AuCuSn$_2$ [P-3m1], +3% biaxial strain in the (10-10) plane, other dimensions held by revPBE+D3(BJ) -> electronic density of states near the Fermi level (within about 0.2 eV) 0.342 states/eV per atom, mean carrier speed at the Fermi energy 10.96 10⁵ m/s, strain energy E$_s$ 21.40 meV per atom, average in-plane stress (σ$_{xx}$ + σ$_{yy}$)/2 (tensile > 0) 5.132 GPa
HfN (hafnium mononitride) [P6$_3$/mmc], -3% biaxial strain in the (0001) plane by GGA-PBEsol -> electronic density of states near the Fermi level (within about 0.2 eV) 0.288 states/eV per atom
InCuH$_2$O$_2$ [C2], at 12 GPa by GGA-PBEsol -> electronic density of states near the Fermi level (within about 0.2 eV) 0.106 states/eV per atom
SbAlPAs [Pmm2], at 1 GPa by revTPSS -> electronic density of states near the Fermi level (within about 0.2 eV) 0.287 states/eV per atom, mean carrier speed at the Fermi energy 5.739 10⁵ m/s
Fe$_2$PtPdNi$_4$ [Pmmm], +2% biaxial strain in the (001) plane by GGA-PBE -> electronic density of states near the Fermi level (within about 0.2 eV) 0.734 states/eV per atom, electron spin polarization in an energy window around E$_F$ -60.42 %, maximum atom-resolved spin moment 3.091 μB
AgSn$_2$ [P6/mmm], at 2 GPa by GGA-PBE -> electronic density of states near the Fermi level (within about 0.2 eV) 0.414 states/eV per atom
Pt2Ru2GeSi3 [Pm], +3% biaxial strain in the (001) plane by GGA-PBE (remark: doubtful) -> electronic density of states near the Fermi level (within about 0.2 eV) 0.207 states/eV per atom
δ1-molybdenum mononitride by GGA-PBE -> electronic density of states near the Fermi level (within about 0.2 eV) 0.559 states/eV per atom, mean carrier speed at the Fermi energy 6.122 10⁵ m/s
γ′-Ni3Al [Pm-3m], at 12 GPa by GGA-PBEsol -> electronic density of states near the Fermi level (within about 0.2 eV) 0.890 states/eV per atom, mean carrier speed at the Fermi energy 2.424 10⁵ m/s, electron spin polarization in an energy window around E$_F$ -32.91 %, maximum atom-resolved spin moment 0.221 μB, orientationally averaged unscreened plasma frequency 4.550 eV, product of resistivity and electron mean free path, averaged over directions 8.933 10⁻¹⁶ Ω m²; vs experimental value: Ni3Al (cubic Cu3Au type (L1_2), Pm-3m) at ambient pressure: ordered moment 0.075 μB (for Ni, magnetisation)
CaF2-type nickel disilicide, -2% biaxial strain in the (111) plane by GGA-PBE -> electronic density of states near the Fermi level (within about 0.2 eV) 0.304 states/eV per atom, mean carrier speed at the Fermi energy 6.383 10⁵ m/s, average in-plane stress (σ$_{xx}$ + σ$_{yy}$)/2 (tensile > 0) -5.540 GPa
D019 Fe$_3$Ge [P6$_3$/mmc] by optB86b-vdW -> electronic density of states near the Fermi level (within about 0.2 eV) 0.704 states/eV per atom, electron spin polarization in an energy window around E$_F$ -29.21 %, maximum atom-resolved spin moment 2.079 μB; vs experimental value: ordered moment 2 μB (hexagonal kagome, Mn3Sn type, for Fe)
monoclinic TaScSb2Cl2 [#10], pressure: 4 GPa by PBE+D3(BJ) -> electronic density of states near the Fermi level (within about 0.2 eV) 0.496 states/eV per atom
Na$_2$OsBr$_6$ [Fm-3m] by r2SCAN meta-GGA -> electronic density of states near the Fermi level (within about 0.2 eV) 0.508 states/eV per atom, electron spin polarization in an energy window around E$_F$ -100 %, maximum atom-resolved spin moment 1.236 μB
SiIn [I-4m2] by PBEsol+SOC -> electronic density of states near the Fermi level (within about 0.2 eV) 0.496 states/eV per atom, mean carrier speed at the Fermi energy 10.14 10⁵ m/s
YAgOTe [P3m1] by GGA-PBEsol -> electronic density of states near the Fermi level (within about 0.2 eV) 0.306 states/eV per atom, mean carrier speed at the Fermi energy 3.114 10⁵ m/s
AgCu4PdSn2 [R3m] by GGA-PBEsol -> electronic density of states near the Fermi level (within about 0.2 eV) 0.280 states/eV per atom